Task: estimate the PBE+SOC result for Ge2SbScTe5 (space group P3m1) (remark: doubtful: the gap is so narrow that the bands may be crossed or inverted).
Answer: calculated direct band gap 0.062 eV

Q: What does HSE06@PBE give for CsPbF2I (space group Pmmm)?
A: The calculated direct band gap is 3.907 eV.

Q: What does HSEsol give for Sc3InN4 (space group Pmmm, no. 47)?
A: The calculated direct band gap is 1.743 eV.

Q: What does HSE06@PBE give for CaSnZr2O6 (space group Pmm2, no. 25) (in the unit cell of SrSnZr2O6)?
A: The calculated direct band gap is 4.038 eV.

Q: What does PBEsol give for W2MoO9 (space group Cmmm, no. 65) (+2.25% [010]/[100] shear strain)?
A: The calculated direct band gap is 0.941 eV.

Task: estimate the B3LYP result for InGa3As2Sb2 (space group Cmm2, no. 35) ((001) plane strained biaxially by +1%).
Answer: calculated direct band gap 0.661 eV

Task: estimate the HSE06 result for wurtzite InP (space group P63mc).
Answer: calculated direct band gap 1.539 eV
Experimentally, InP (P63mc) has a band gap of 1.42 eV (nanostructure, 300 K, photoluminescence).

Q: What does HSE06@PBE give for Ga3AlP3As (space group Cm, no. 8)?
A: The calculated direct band gap is 2.101 eV.